Simulation summary

Within PBEsol, ordered Zr2Si0.5Ge0.5 (space group P4/mbm) (superlattice with 2/2 periodicity) is found to have a density of states N(E) averaged over approximately EF ± 0.4 eV of 0.569 states/eV per atom, a G_VRH of 89.75 GPa, a Hill Young's modulus EH of 219.4 GPa, an isotropic Poisson ratio (VRH) of 0.222, a longitudinal sound speed in the polycrystalline material of 6.111 km/s and a transverse acoustic velocity vT in polycrystalline form of 3.652 km/s.

Within TM, CaBeSbH (space group P3m1) is found to have a computed electronic band gap of 1.3 eV.

Within BEEF-vdW, NaCuMnTeSe (space group P3m1) (3 + 3 superlattice) is found to have a max. atomic spin moment ms of 4.267 μB.

ordered Ba0.5Ca0.5Mg0.75Cd0.25 (space group Cmm2) (superlattice with 2/2 periodicity) was studied in r²SCAN+SOC, where its average volume per atom equals 35 Å³/atom.

Within HSE06, SrPbBr (space group R-3m) (remark: doubtful: it includes the strain energy of another functional's geometry) is found to have an enthalpy of formation of -1.3 eV per atom.

Within SevenNet-l3i5 (machine-learned potential), Sr2SiGeO6 (space group Pmma) (2 + 2 superlattice) is found to have a bulk modulus of 181 GPa.

Within r²SCAN, ScNbN2 (space group R3m) is found to have an a of 3.058 Å, a c-axis length of 16.25 Å, a crystal density of 6.282 g/cm3, a nearest-neighbor distance averaged over all atoms of 2.195 Å and a mean nearest-neighbour (NN) distance of niobium for a coordination number of 6 of 2.226 Å.

SnSi2Ge2C (space group Pc) (superlattice with 2/2 periodicity) was studied in r²SCAN, where its enthalpy of formation equals 0.3 eV per atom.

Fe3Pt4Ni (space group I4/mmm) was studied in r²SCAN, where its net magnetization equals 1.5 μB/atom.

Within r²SCAN+rVV10, ordered Ba0.5Sr0.5NiZnSiGe (space group C222) (superlattice with 1/1 periodicity) is found to have an average volume per atom of 19 Å³/atom.

LuScMn2Ru2Si2Ge2 (space group C222) (1 + 1 superlattice) was studied in MACE-MPA-0 (machine-learned potential), where its G_VRH equals 51.41 GPa, its Hill Young's modulus EH equals 136.7 GPa, its ω_max(Γ) of the simulation cell equals 420.5 cm^-1, its isotropic Poisson ratio (VRH) equals 0.330, its longitudinal sound speed in the polycrystalline material equals 5.189 km/s and its transverse acoustic velocity vT in polycrystalline form equals 2.615 km/s.

Co4Ag2AlSn (space group P4/mmm) (superlattice with 1/1 periodicity) was studied in LDA (remark: doubtful), where its transverse acoustic velocity vT in polycrystalline form equals 2.190 km/s and its elastic Debye temperature θD equals 315.1 K.

YPdAsP (space group P4/nmm) was studied in PBEsol, where its density of states N(E) averaged over approximately EF ± 0.4 eV equals 0.669 states/eV per atom, its G_VRH equals 43.27 GPa, its Hill Young's modulus EH equals 113.8 GPa, its elastic constant C11 equals 154.0 GPa, its elastic constant C12 equals 78.50 GPa and its elastic constant C13 equals 73.79 GPa.

Within HISS, HfZrTiAlN (space group Amm2) (1 + 1 superlattice) is found to have an average volume per atom of 16 Å³/atom.

Cr3Si-type Nb3Pt was studied in PET-MAD-S 1.6 (machine-learned potential), where its average volume per atom equals 17 Å³/atom. Measurements on it find a volume of 16.96 Å³/atom (diffraction).

Within PET-MAD-S 1.6 (machine-learned potential), InSeS (space group C2/m) is found to have an enthalpy of formation of -0.6 eV per atom.

Within r²SCAN, Hf2AuIn (space group I4/mmm) is found to have a crystal density of 13.91 g/cm3, a nearest-neighbor distance averaged over all atoms of 3.034 Å, an a of 4.340 Å, a c-axis length of 8.481 Å and a mean nearest-neighbour (NN) distance of indium for a coordination number of 12 of 3.045 Å.

ordered Al0.5In0.5Se (space group Pmmm) (superlattice with 3/3 periodicity) was studied in HSE06, where its computed electronic band gap equals 0.0 eV.

U2BiSbTe2 (space group P-4m2) (1 + 1 superlattice) was studied in PBEsol, where its enthalpy of formation equals -0.4 eV per atom.

Within AM05, AuCuAgS2 (space group P4/mmm) (superlattice with 1/1 periodicity) is found to have a density of states N(E) averaged over approximately EF ± 0.4 eV of 0.213 states/eV per atom.

LaYOs4 (space group F-43m) (superlattice with 1/1 periodicity) was studied in HISS, where its average volume per atom equals 18 Å³/atom.

Within r²SCAN, Nb2Cu (space group I4/mcm) is found to have an average volume per atom of 16 Å³/atom.

U2SbAsSe2 (space group P2_1/m) (superlattice with 2/2 periodicity) was studied in BEEF-vdW (remark: doubtful: it includes the strain energy of another functional's geometry), where its enthalpy of formation equals -0.9 eV per atom.

CoSi (space group Pnma) was studied in SCAN (remark: doubtful: it includes the strain energy of another functional's geometry), where its enthalpy of formation equals -0.5 eV per atom. In experiments on CoSi (P213), the formation enthalpy is -100 kJ/mol, or -0.52 eV/atom (298 K).